Compound; Symmetry; System; Functional; Remark; Result; experiment
CuRh5(110) slab; C2/m; 10.2 Å thick film; vdW-DF-C09; doubtful: it includes the strain energy of another functional's geometry; surface energy σ 3.15 J m-2; -
InAlPSb; P3m1; -; LAK; doubtful: it includes the strain energy of another functional's geometry; formation energy per atom -0.37 eV per atom; -
BaSrCa2Pt; P4/mmm; -; r²SCAN; -; "length of lattice vector a 5.790 angstrom; cell length c 6.023 angstrom"; -
Y3MgN; -; (10-10)-oriented slab, ~8 Å slab cut parallel to the {211} planes of the cubic parent structure; r²SCAN; -; work function 2.88 eV; -
Pt2K4TeSe3; Cm; -; PBEsol; doubtful; directionally averaged hole effective mass (harmonic mean) 1.549 m_0; -
Zr2Pd9Ge; P4/mmm; neutral Zr-on-Pd antisite (site 4 of 4), 24-atom cell; HISS; -; near-Fermi-level density of states (DOS, window half-width ≈ 0.4 eV) 0.258 states/eV per atom; -
Cu4Ag3; R-3m; -; mBEEF; -; calculated band gap E_g 0.00 eV; -
Ni7PdFe4; P-1; -; PBEsol; -; softest optical mode frequency at q = 0 (negative if unstable) 105.4 cm-1; -
ZrO2; C2/m; (010) surface, 11.8 Å film; vdW-DF3-opt1; doubtful: it includes the strain energy of another functional's geometry; surface energy σ 1.50 J m-2; ZrO2 (monoclinic, P21/c): mean surface energy 1.9 J/m² (surface enthalpy, derived from calorimetric data)
Pt2La3Ca(110) slab; Pmc21; 13.0 Å thick film; r²SCAN; -; surface energy σ 0.80 J m-2; -
ScSeS; P-1; -; GW (G0W0 from r2SCAN); -; "calculated widest gap in the density of states around E_F 2.142 eV; calculated energy separation between the highest filled and lowest empty states 2.142 eV"; -
PoSe3; Im-3m; -; r2SCAN+SOC; -; near-Fermi-level density of states (DOS, window half-width ≈ 0.4 eV) 0.557 states/eV per atom; -
ilmenite-type SnCaO3; -; Ga_{Sn}, substitution level 1/8; HSE06; -; "calculated widest gap in the density of states around E_F 4.090 eV; calculated energy separation between the highest filled and lowest empty states 0.565 eV; total magnetic moment per cell 1 μB; maximum site-projected spin moment 0.274 μB"; undoped SnCaO3 (R-3): band gap 4.4 eV (powder, optical absorption)
IrRu2Si3(110) slab; P4/mmm; 4.2 Å thick film; TM; doubtful: it includes the strain energy of another functional's geometry; surface energy σ 1.91 J m-2; -
Pt9CoFe2; P4/mmm; neutral V_{Co}, 48 atoms per supercell, pure elements as reference; PBEsol; not the ground state; defect formation energy 0.63 eV; -
orthorhombic FeLuO3(100) slab; Pnma; 8.3 Å thick film; HSE12s; -; calculated band gap E_g 3.40 eV; bulk FeLuO3 (orthorhombic perovskite, Pnma): optical gap 2.06 eV (powder, UV-visible absorbance)
Ge7SiC4; P3m1; neutral Si-on-Ge antisite (site 5 of 7), 36-atom cell; r²SCAN; -; "average displacement of first-nearest-neighbor atoms away from the defect site -0.085 angstrom; greatest distance moved by any host atom 0.086 angstrom"; -
BaIrNiCu; R3m; -; HSE06; -; "near-Fermi-level density of states (DOS, window half-width ≈ 0.2 eV) 0.277 states/eV per atom; mean magnitude of the group velocity on the Fermi surface 5.598 10⁵ m/s"; -
Mg2LaSnGe; I4mm; (100) surface, 6.6 Å film; LDA; doubtful; near-Fermi-level density of states (DOS, window half-width ≈ 0.2 eV) 0.810 states/eV per atom; -
MgCd2ZnO4; C2/m; (010) surface, 4.7 Å film; HISS; -; IP 5.35 eV; -
zincblende AlAs; F-43m; neutral V_{Al}, As-rich environment, 54 atoms per supercell; PBEsol; doubtful; defect formation energy 3.05 eV; -
CuAgCl8; C2; -; r2SCAN+D3(BJ); doubtful: two programs disagree under rev-vdW-DF2; lattice parameter b 13.08 angstrom; -
MnKRbF6(110) slab; F-43m; 11.8 Å thick film; PBEsol; -; IP 7.03 eV; -
CsCl-type CoSi; Pm-3m; Cd substituting for Co, 1 in 16; BEEF-vdW; doubtful: it includes the strain energy of another functional's geometry; ΔE_sub 4.86 eV; -
Pd3NbMg2(110) slab; P4/mmm; 8.2 Å thick film; LDA; -; work function 4.43 eV; -
Zn5Ir6Ge(010) slab; Cmmm; 6.4 Å thick film; r2SCAN+SOC; -; near-Fermi-level density of states (DOS, window half-width ≈ 0.2 eV) 0.684 states/eV per atom; -
VN; I41md; Mn_{V}, substitution level 1/18; PBEsol+DMFT; -; "highest long-lived on-site d-electron moment in the paramagnetic (PM) phase 1.679 μB; largest instantaneous d-shell magnetic moment 2.410 μB"; -
orthorhombic Cu2BaS2; -; neutral V_{Ba}, supercell size: 40 atoms; HSE06; doubtful: the run may have ended in a false, metastable or unconverged electronic or spin state; "calculated widest gap in the density of states around E_F 1.992 eV; calculated energy separation between the highest filled and lowest empty states 0.000 eV"; undoped Cu2BaS2 (α, Pnma): band gap 2.3 eV
hexagonal La2O2S(11-20) slab; -; 4.0 Å thick film; LDA; doubtful: it includes the strain energy of another functional's geometry; surface energy σ 1.02 J m-2; -
Ga3IrLa; I4mm; -; SCAN+rVV10; -; near-Fermi-level density of states (DOS, window half-width ≈ 0.2 eV) 0.548 states/eV per atom; -
rock-salt HfC; Fm-3m; Sb substituting for Hf, 1 in 16; LDA; doubtful: it includes the strain energy of another functional's geometry; ΔE_sub 6.75 eV; -
VGeSb; P4/nmm; -; HSEsol; -; near-Fermi-level density of states (DOS, window half-width ≈ 0.2 eV) 0.164 states/eV per atom; -